CoGe2Al6 (P-62m, No. 189); BEEF-vdW; DOS within ~0.2 eV of EF: 0.232 states/eV per atom
In4NP2As (R3m); r2SCAN meta-GGA; DOS within ~0.2 eV of EF: 0.064 states/eV per atom
rhombohedral perovskite AlBiO3; MACE-MPA-0 (machine-learned potential); atomic volume: 11.6 Å^3/atom
TaLaBa2O6 (C2/m, No. 12); DFT (PBEsol) (remark: without LO-TO splitting); highest Γ-point phonon frequency: 771 cm^-1
ZnSr2BaSi2O8 (P-3m1, No. 164); HSE06 hybrid DFT; calculated energy gap: 6.29 eV
In2Au3Mg (P-3m1, No. 164); DFT (PBEsol) (remark: doubtful: it relaxed to a cell whose proportions differ from the given one's by over 8%); formation energy: -0.29 eV per atom
Zn3MgTe4 (P-42m, No. 111), constrained to the MnZn3Te4 lattice; r2SCAN meta-GGA; highest zone-center phonon frequency of the computed cell: 285.4 cm^-1
AlAg3 (R-3m, No. 166); DFT (PBEsol); direction-averaged Drude plasma frequency: 7.263 eV; Drude ħω_p (ab-plane component): 7.249 eV; unscreened plasma frequency along c: 7.291 eV; (ρλ)_avg over directions: 10.30 10⁻¹⁶ Ω m²; ρ0λ within the basal plane: 9.705 10⁻¹⁶ Ω m²; c-axis resistivity–mean free path product: 11.74 10⁻¹⁶ Ω m²
WMoAgCs3O8 (P3m1, No. 156); DFT (PBEsol) (remark: doubtful); CBM effective mass: 4.35 m_e
Li3PTeSe3 (Cm, No. 8); DFT (PBEsol); atomic volume: 23.7 Å^3/atom
HfMnO3 (R-3, No. 148); vdW-DF-cx (remark: doubtful: it includes the strain energy of another functional's geometry); formation energy: -2.73 eV per atom
Al2NP (R3m, No. 160); HSE06 hybrid DFT; atomic volume: 14.9 Å^3/atom
Ga2Ag2SeSTe2 (C2, No. 5), under biaxial strain of +1% in the (001) plane, other dimensions fixed; DFT-LDA; E(ε) − E(0): 1.941 meV/atom; half-trace of the in-plane stress tensor (compression negative): 1.214 GPa
In3AlNP3 (Cm, No. 8), shear strain of +2.4% between the [100] and [010] directions; PET-MAD-S 1.6 (machine-learned potential); E(ε) − E(0): 1.107 meV/atom; stress in shear: 0.720 GPa
LaZrCo2Si2 (P-3m1); MACE-MPA-0 (machine-learned potential); atomic volume: 18.0 Å^3/atom
In2Al2PAs3 (P3m1), -1.2% biaxial strain in the (10-10) plane; DFT (PBEsol); atomic volume: 24.3 Å^3/atom
Al2AgLiS4 (I-4, No. 82); DFT (PBEsol); formation energy: -1.03 eV per atom
delafossite CoPtO2, shear strain of +1.5% between the [0001] and [11-20] directions; DFT (PBEsol); DOS within ~0.2 eV of EF: 0.177 states/eV per atom; ⟨vF⟩: 6.257 10⁵ m/s; direction-averaged Drude plasma frequency: 4.585 eV; (ρλ)_avg over directions: 21.46 10⁻¹⁶ Ω m²; E(ε) − E(0): 0.600 meV/atom; stress in shear: 1.268 GPa
SnNbTiC (P6_3mc, No. 186); DFT (PBEsol); atomic volume: 14.9 Å^3/atom
Zn5STe4 (I-4m2, No. 119); Stillinger-Weber (force field); arithmetic mean of the Voigt and Reuss shear moduli: 24.84 GPa; modulus of elasticity (Hill average): 66.09 GPa; elastic modulus C11: 105.9 GPa; elastic modulus C12: 43.74 GPa; elastic modulus C13: 50.49 GPa; elastic modulus C33: 84.39 GPa
Pd2NiNa2Se4 (Fmmm, No. 69); HSE06 hybrid DFT; atomic volume: 22.7 Å^3/atom
Be2Li3NaTe2S2 (Cm, No. 8); HSE06 hybrid DFT; density: 3.269 g/cc; avg. NN distance rNN: 2.371 angstrom; unit-cell parameter a: 12.55 angstrom; length of lattice vector b: 5.696 angstrom; c: 6.179 angstrom; angle β between the conventional lattice vectors a and c: 118.8 °
AgLiZnTe2 (P3m1); r2SCAN meta-GGA; atomic volume: 24.9 Å^3/atom
Ga4InSb5 (I-4m2, No. 119); PET-OMat-S+D3(BJ) (machine-learned potential); elastic modulus C44: 34.51 GPa; Hill-averaged Poisson ratio: 0.271; empirically predicted hardness HV: 3.913 GPa; longitudinal wave speed cL in a polycrystal: 3.854 km/s; polycrystalline transverse sound velocity: 2.161 km/s; ΘD (elastic): 230.4 K
Sn6S5Se (P-3m1, No. 164); DFT-LDA (remark: without LO-TO splitting); highest Γ-point phonon frequency: 229 cm^-1
Ir5RuCr2 (I4/mmm, No. 139); r2SCAN meta-GGA (remark: doubtful); DOS within ~0.4 eV of EF: 0.732 states/eV per atom; spin polarisation in the vicinity of the Fermi level: 25.45 %; highest zone-center phonon frequency of the computed cell: 232.1 cm^-1; highest spin magnetic moment among all atomic sites: 2.425 Bohr magnetons
Rh4CuCoTi6 (I4/mmm, No. 139); LDA (VWN) (remark: doubtful: it includes the strain energy of another functional's geometry); ΔH_mix relative to Ti3CoRh2 (P4/mmm) and Ti3CuRh2 (P4/mmm): 10.02 meV/atom
Al3PtLu2 (R-3m, No. 166); r2SCAN meta-GGA; DOS within ~0.2 eV of EF: 0.535 states/eV per atom; direction-averaged Drude plasma frequency: 4.647 eV; Drude ħω_p (ab-plane component): 4.471 eV; unscreened plasma frequency along c: 4.979 eV; (ρλ)_avg over directions: 12.83 10⁻¹⁶ Ω m²; ρ0λ within the basal plane: 14.07 10⁻¹⁶ Ω m²
Al3ScSi2O10 (Pnn2, No. 34); DFT (PBEsol) (remark: without LO-TO splitting); highest Γ-point phonon frequency: 1036 cm^-1
CaCsP (P-62m, No. 189); TASK; CBM effective mass: 0.34 m_e
delafossite CuScO2 (R-3m, No. 166); r2SCAN+D3(BJ)-ATM; atomic volume: 12.6 Å^3/atom [experiment: volume 12.75 Å³/atom (diffraction)]
Hf3SeS5 (R3, No. 146); GW (G0W0 from r2SCAN); calculated lowest direct band-gap energy E_dir: 2.606 eV [experiment: Hf3SeS5 (alloy, P-3m1): band gap 1.73 eV (300 K, optical absorption edge)]